Simulation summary

Y substituting for V in α-V2O5 [Pmmn] (1 in 8) was studied in r2SCAN meta-GGA (remark: doubtful), where its length of lattice vector b equals 11.42 Å and its lattice parameter c equals 4.952 Å. Within r2SCAN meta-GGA, H₂NaO₄S₂ [C2] (remark: doubtful) is found to have a length of lattice vector b of 6.335 Å. Within r2SCAN meta-GGA, the Se_O defect (site 2 of 3) in CsH₃Li₂O₃ [P2₁/m] (1 in 12) is found to have a length of lattice vector b of 5.466 Å, a lattice parameter c of 6.639 Å, an average nearest-neighbor distance at the doped site of 2.214 Å and an atomic volume change ΔΩ/Ω0 of 8.647 %. Within r²SCAN+D3(BJ), In substituting for Zn in ZnSbI [C2/c] (1 in 10) is found to have a length of lattice vector b of 21.03 Å, an average distance from the dopant site to its 4 nearest neighbors of 2.865 Å and an atomic volume change ΔΩ/Ω0 of 1.996 %. Within HSE06 hybrid DFT, Cl₃TlZn [Cc] (remark: doubtful: two programs disagree under PBEsol) is found to have a length of lattice vector b of 10.77 Å. The Hg_In defect in Ca₅In₂ [C2/c] (1 in 8) was studied in r2SCAN meta-GGA, where its length of lattice vector b equals 16.15 Å, its lattice parameter c equals 7.216 Å, its average distance from the dopant site to its 10 nearest neighbors equals 3.431 Å and its atomic volume change ΔΩ/Ω0 equals -0.461 %. AgNCO [P21/m] was studied in r²SCAN+D3(BJ) (remark: doubtful: two programs disagree under rev-vdW-DF2), where its length of lattice vector b equals 6.137 Å. When AgNCO (P21/m) is measured, a = 5.474, b = 6.378, c = 3.417 Å (neutron powder diffraction, on the paper's own axes). HfZrSe2Te2 [C2/m] was studied in r²SCAN+D3(BJ), where its length of lattice vector b equals 3.861 Å, its lattice parameter c equals 12.96 Å, its calculated density equals 6.766 g/cm³, its mean nearest-neighbour (NN) spacing equals 2.784 Å and its mean nearest-neighbour (NN) distance of selenium for a coordination number of 3 equals 2.709 Å. Within r²SCAN+D3(BJ), Br₃F₃Ti₂ [Amm2] (remark: doubtful) is found to have a length of lattice vector b of 10.06 Å and a lattice parameter c of 6.815 Å. Within HSE06 hybrid DFT, Na2FeBr4 [Cmmm] (remark: doubtful) is found to have a length of lattice vector b of 11.67 Å and a lattice parameter c of 4.019 Å. Within r²SCAN+D3(BJ), Bi substituting for Hg in montroydite (HgO) [Pnma] (1 in 16) (remark: doubtful) is found to have a length of lattice vector b of 5.438 Å. AsAu₂KSe₄ [I222] was studied in r2SCAN meta-GGA (remark: doubtful: two programs disagree under PBEsol), where its length of lattice vector b equals 8.302 Å. AgNi₄PdSn₈ [C2/m] was studied in r2SCAN meta-GGA (remark: doubtful: the k-mesh, or the interpolation on it, may be too coarse), where its length of lattice vector b equals 4.183 Å and its lattice parameter c equals 7.296 Å. The Ir_Pb defect in PbO₂ (plumbic oxide) [Pnma] (1 in 8) was studied in r2SCAN meta-GGA, where its length of lattice vector b equals 3.498 Å, its lattice parameter c equals 5.555 Å, its average distance from the dopant site to its 7 nearest neighbors equals 2.027 Å and its atomic volume change ΔΩ/Ω0 equals -0.688 %. Within r2SCAN meta-GGA, the Al_Pb defect (site 1 of 2) in Pb₃O₄ (trilead tetraoxide) [Pbam] (1 in 12) is found to have a length of lattice vector b of 9.774 Å, a lattice parameter c of 3.378 Å, an average distance from the dopant site to its 6 nearest neighbors of 1.993 Å and an atomic volume change ΔΩ/Ω0 of -4.695 %. Within GGA-PBEsol, AuLiS₂ [C2/m] is found to have a length of lattice vector b of 3.557 Å, a lattice parameter c of 6.365 Å and a ∠(a, c) of the conventional cell of 119.6 deg.